Measurements on CaNb2O6 (Pbcn) find a volume of 12.41 Å³/atom (diffraction).
Q: What does r²SCAN+rVV10 give for CaNb2O6 in Pbcn?
A: The average volume per atom is 12.4 A^3/atom.